Simulation summary

Ba2Ag3Ge5 [P-4m2] / r2SCAN meta-GGA / formation energy: -0.33 eV/atom
Sn3OS2 [Cmcm] / HSE06 hybrid DFT / calculated band gap: 0.88 eV
SrSb2SeF [I4/mmm] / r2SCAN, from the optical spectrum / plasma energy of the free electrons: 5.71 eV
Nb5Ga3B [P63/mcm] / a learned potential, quasi-harmonic to first order, on a structure that the potential relaxed and DFT didn't / mean linear thermal expansion at 300 K by a learned potential: 6.9 10⁻⁶/K / mean linear thermal expansion from 300 to 1000 K by a learned potential: 7.4 10⁻⁶/K / mean Grüneisen parameter at 300 K by a learned potential: 1.55 / thermal pressure coefficient at 300 K by a learned potential: 3.70 MPa/K / thermal expansion along a at 300 K by a learned potential: 6.9 10⁻⁶/K / thermal expansion along b at 300 K by a learned potential: 6.9 10⁻⁶/K
Zn4B6O13 [I-43m] / G0W0@r2SCAN (with r2SCAN's spin-orbit coupling added) / calculated least direct gap by G0W0 with spin-orbit coupling: 6.78 eV / calculated excess of the least direct gap over the band gap by G0W0 with spin-orbit coupling: 0.18 eV
ordered Ta0.4Nb0.6 [Fmmm] / r2SCAN meta-GGA / net magnetic moment: 0.00 μB/atom
Mg3P2 [P-3m1] / HSE06 hybrid DFT / formation energy: -0.75 eV/atom; vs experiment: Mg3P2 (cubic, Ia-3): formation enthalpy -466 kJ/mol
SrPbGeS4 [Ama2], temperature: 300 / r2SCAN meta-GGA / lattice thermal conductivity in its best direction at 300 K by the Boltzmann equation in r2SCAN: 0.46 W/(m K) / lattice thermal conductivity in its worst direction at 300 K by the Boltzmann equation in r2SCAN: 0.38 W/(m K) / ratio of the best direction's lattice thermal conductivity to the worst's at 300 K by the Boltzmann equation in r2SCAN: 1.23 / mean lattice thermal conductivity with one isotope of each element at 300 K by the Boltzmann equation in r2SCAN: 0.42 W/(m K) / mean width of the phonons, as a share of their frequency, at 300 K by the Boltzmann equation in r2SCAN: 6.7 % / share of the lattice thermal conductivity that is tunnelling between modes at 300 K by the Boltzmann equation in r2SCAN: 39 %
AcCl3 [P63/m], compare: elements / DFT (PBE) / volume in PBE: 29.81 Å³ per atom / formation energy in PBE: -2.543 eV per atom; vs experiment: volume 28.74 Å³/atom (diffraction)
Cs2PbF4 [Aea2] / HSE06 hybrid DFT / calculated least direct gap: 5.07 eV / calculated band gap with spin-orbit coupling: 4.33 eV
Sr2Cu2Hg [R-3m], wavelength: 555, thickness: 10 / PBEsol, for the best-conducting or the mean polarisation / energy of the lowest plasmon for the best-conducting or the mean polarisation: 6.25 eV
UIr2B2C [I4/mmm] / DFT (PBE) / density: 14.52 g/cm³ / energy above competing phases: 9 meV/atom / cohesive energy: 7.32 eV/atom / states at Fermi level: 0.74 per eV per atom